Calculated properties

| Formula | Space group | Case | Theory | Result | observed |
|---|---|---|---|---|---|
| LaNiP | P-6m2 | - | r2SCAN | E_form -1.3 eV per atom | - |
| Cu₂B₂O₅ | P1̄ | - | r2SCAN | volume 10 Å3/atom | - |
| LaCuAsH | P3m1 | - | PBE | volume 17 Å3/atom | - |
| Ca₄Mn₂As₂Te₃ | P3̄m1 | - | HSE06 | computed bandgap 1.4 eV | - |
| KNOF₂ | Pnma | - | r2SCAN | volume 16 Å3/atom | - |
| NaFeS₂ | P1 | - | r2SCAN | density 2.59 g/cm³; E_hull (compound itself excluded from the hull) 44 meV per atom; cohesive energy Ec 3.78 eV per atom | - |
| Ge₂ON₂ | Cmc2₁ | - | PBE | magnetic moment 0.0 Bohr magnetons per atom | - |
| PtP₂H₂ | Fd3̄m | - | HSE06 | computed smallest direct gap 2.14 eV | - |
| orthorhombic Ga₂Se₃ | - | - | r2SCAN+rVV10 | magnetic moment 0.0 Bohr magnetons per atom | - |
| K2NaMoF6 | Fm-3m | - | r2SCAN | density 3.39 g/cm³; E_hull (compound itself excluded from the hull) 7 meV per atom; cohesive energy Ec 4.30 eV per atom | density 3.2 g/cm³ (elpasolite, powder) |
| CaAl₂O₄ | P2/m | - | r2SCAN | magnetic moment 0.0 Bohr magnetons per atom | - |
| MgTiPt₂As₂ | I4̄2d | - | r2SCAN | E_form -0.9 eV per atom | - |
| Co₂NbSi | I4/mmm | no spin | r2SCAN | E_form -0.2 eV per atom | - |
| ThPt₂Cu | P6₃/mmc | - | r2SCAN | magnetic moment 0.0 Bohr magnetons per atom | - |
| Nb₂V₄ZnAl | R3̄m | - | r2SCAN | E_form -0.2 eV per atom | - |
| AgTe | Pmmn | - | r2SCAN | magnetic moment 0.0 Bohr magnetons per atom | - |
| rutile-type PdF₂ | - | transition: Néel | r2SCAN fit to orders | Weiss temperature θ from a fit to spin-configuration energies -589 K; magnon bandwidth W from a fit to the energies of magnetic configurations 125 meV; spin-wave velocity (total-energy mapping) 45.6 km s⁻¹ | - |
| CsNaV2O6 | I4/mmm | - | r2SCAN | density 3.15 g/cm³; E_hull (compound itself excluded from the hull) 24 meV per atom; cohesive energy Ec 5.32 eV per atom | - |
| Na2Os2O9 | R-3 | - | r2SCAN | E_hull (compound itself excluded from the hull) 96 meV per atom | - |
| Ag₂ZnMnO₄ | P2/m | - | r2SCAN | E_form -1.3 eV per atom | - |
| OsAsTe | P21/c | - | r2SCAN | density 10.83 g/cm³; E_hull (compound itself excluded from the hull) 143 meV per atom; cohesive energy Ec 4.55 eV per atom | density 10.99 g/cm³ (arsenopyrite type, 298 K, X-ray density) |
| Co₂C | Pnnm | - | PBE | density 7.90 g/cm³; E_hull (compound itself excluded from the hull) 105 meV per atom; cohesive energy Ec 5.86 eV per atom; electronic DOS g(EF) 0.93 per eV per atom | density 7.76 g/cm³ |
| LaAu₂Al₂ | I4/mmm | - | r2SCAN | density 9.27 g/cm³; cohesive energy Ec 4.42 eV per atom; electronic DOS g(EF) 0.465 per eV per atom | - |
| LiAlSi | Pnma | - | LAK | volume 17 Å3/atom | LiAlSi (F-43m): volume 17.38 Å³/atom (diffraction) |
| Au₃Al₄ | I4/mmm | - | r2SCAN | E_form -0.4 eV per atom | - |
| LiYb₂In₃ | P3m1 | - | r2SCAN | E_form -0.5 eV per atom | - |
| K3Mg2F7 | I4/mmm | - | r2SCAN | computed bandgap 7.7 eV | - |
| YGeB | P6̄m2 | - | r2SCAN | density 6.03 g/cm³; E_hull (compound itself excluded from the hull) 230 meV per atom; cohesive energy Ec 5.28 eV per atom; electronic DOS g(EF) 0.17 per eV per atom | - |
| TaPtSi | Pnma | - | r2SCAN | magnetic moment 0.0 Bohr magnetons per atom | - |
| half-Heusler MnNiSb | F-43m | - | r2SCAN+rVV10 | volume 17 Å3/atom | volume 17.16 Å³/atom (diffraction) |
| Cu₂S | Pn3̄m | - | r2SCAN | volume 20 Å3/atom | Cu2S (P43212): volume 15.02 Å³/atom (diffraction) |
| TlYZrS₆ | Pmmm | - | HSE06 | computed bandgap 1.0 eV | - |